Computed values

Within r2SCAN+rVV10, Cs2SnGeBr6 (Cm) is found to have a volume of 36.8 Å³ per atom. Within r2SCAN, cubic LaGaO3 (Pm-3m) is found to have a volume of 11.7 Å³ per atom. In the lab, LaGaO3 (Pnma) shows a volume of 11.74 Å³/atom (diffraction).